DFT results

Q: What does HSE give for Mg2Cd2SSe3 (P3m1)?
A: The computed E_g is 2.25 eV.

Q: What does r²SCAN give for BaCaGa4O8 (Imm2) (at a pressure of 15 GPa)?
A: The average volume per atom is 12.3 Å^3/atom.
In experiments on BaCaGa4O8 (Imm2) at ambient pressure, the volume is 14.01 Å³/atom (293 K, diffraction).

Q: What does MACE-MPA-0 (machine-learned potential) give for Ni3Sn (I4/mmm)?
A: The total energy with respect to the Pm-3m structure is 20.34 meV/atom.

Q: What does GGA-PBEsol give for Nb6SbAl (Pm-3)?
A: The ΔH_f is -0.25 eV/atom.

Q: What does GGA-PBEsol give for Mn3Pt2 (P4/mmm) (remark: not the ground state; doubtful)?
A: The net spin moment is 1.78 Bohr magnetons per atom.

Q: What does HSE06+D3(BJ) give for N3SO2F (Cc) (at 0.5 GPa) (remark: without LO-TO splitting)?
A: The top zone-centre optical mode is 2358 cm^-1.

Task: estimate the r²SCAN result for TiAl2Si (Cmcm) (in the ZrAl2Si lattice).
Answer: electron-phonon coupling constant λ 0.375 and electronic mean free path at T = 300 K 5.711 nm

Q: What does HSEsol give for Sc6YInO12 (R-3)?
A: The min. optical phonon freq. at Γ (imag. as negative) is 117.3 cm^-1.

Q: What does r²SCAN give for HfTiZrNi4Sb4 (I-4)?
A: The computed E_g is 0.82 eV.

Task: estimate the HSE result for FeOsRhGe (F-43m).
Answer: N(E) within ~0.2 eV of E_F 0.356 states/eV per atom, spin polarization near the Fermi level -19.51 %, G_VRH 84.58 GPa, Young's modulus (Voigt–Reuss–Hill average) 227.5 GPa, c11 318.3 GPa and c12 208.2 GPa

Task: estimate the HSE result for Ca2FeO3 (Immm) (remark: doubtful; without LO-TO splitting).
Answer: top zone-centre optical mode 687 cm^-1

Q: What does r²SCAN give for LiIr2Ge2 (I4/mmm)?
A: The c33 is 194.8 GPa, the c44 is 9.36 GPa and the ν_VRH is 0.386.

Task: estimate the MS0 result for RuCuP (F-43m) (in the RuPdP lattice).
Answer: N(E) within ~0.2 eV of E_F 0.515 states/eV per atom and Fermi velocity averaged over the Fermi surface 6.018 10⁵ m/s

Q: What does HSEsol give for Ba2NiTeO6 (Fm-3m) (remark: not the ground state)?
A: The net spin moment is 0.20 Bohr magnetons per atom.

Q: What does r2SCAN+D3(BJ) give for 2H-tantalum disulfide (P63/mmc) (biaxially strained by +3% in the (0001) plane)?
A: The min. optical phonon freq. at Γ (imag. as negative) is 25.55 cm^-1.

Task: estimate the r²SCAN result for ScInCO (P63mc).
Answer: ΔH_f -1.29 eV/atom

Task: estimate the HSE result for EuGe2-type calcium disilicide.
Answer: computed E_g 0.00 eV
Measurements on CaSi2 (3-layer polytype, R-3m) find a band gap of 0 eV (metallic, no gap).

Task: estimate the r2SCAN+SOC result for ScAgCuIn (F-43m) (biaxially strained by +2% in the (001) plane).
Answer: average volume per atom 17.9 Å^3/atom

Task: estimate the LDA result for Ca3In3S3ICl2 (Cm).
Answer: average volume per atom 27.0 Å^3/atom

Q: What does HSE06+D3(BJ) give for Sn2TiS3Se3 (P3m1)?
A: The average electron effective mass is 0.70 m₀.

Q: What does LDA give for GePTe3 (R-3) (biaxially strained by -3% in the (0001) plane)?
A: The energy relative to the unstrained structure is 15.94 meV/atom and the mean in-plane normal stress in the tension-positive convention is -3.168 GPa.

Q: What does GGA-PBEsol give for Rh3Zn2Sb (P-3m1) (+2% [11-20] uniaxial strain) (remark: without LO-TO splitting)?
A: The top zone-centre optical mode is 210 cm^-1.

Q: What does LDA give for MgPtIn (F-43m)?
A: The N(E) within ~0.2 eV of E_F is 0.435 states/eV per atom, the Fermi velocity averaged over the Fermi surface is 9.123 10⁵ m/s, the G_VRH is 25.07 GPa, the Young's modulus (Voigt–Reuss–Hill average) is 69.44 GPa, the c11 is 136.2 GPa and the c12 is 82.68 GPa.

Q: What does BEEF-vdW give for LiZrRhSn (F-43m)?
A: The average volume per atom is 17.1 Å^3/atom.